Computed values

Be2NiV in No. 225 / DFT (PBEsol) / net magnetization 0.33 μB/atom
Ga2Ir in No. 225 / r2SCAN+rVV10 / mean atomic volume 16.8 Å^3/atom [expt.: Ga2Ir (Cmcm): volume 15.32 Å³/atom (diffraction)]
InTe6Y3 in No. 36, temperature: 900, bands: hse06, carriers: holes, doping: 19 / perturbation theory (r2SCAN) / ion-clamped dielectric constant passed to AMSET 9.0
Bi3K3O18Ti4V2 in No. 3 / r2SCAN, with HSE06's ε∞ / static dielectric constant κ 19.3
Ca3LaSi8 in No. 164 / DFT (r2SCAN) / net magnetization 0.00 μB/atom
CuAlSi2As4 in Pc / DD-r2SCANH with spin-orbit coupling / Eg^dir − Eg (DD-r2SCANH) 0.24 eV
Ca(OH)Br in P63mc / hybrid DFT (HSE06) / calculated band gap 5.87 eV
AlIrO6Sr2 in No. 225 / r2SCAN, for the best-conducting or the mean polarisation / energy of the lowest-lying plasmon mode for the most conducting or the mean polarization 1.49 eV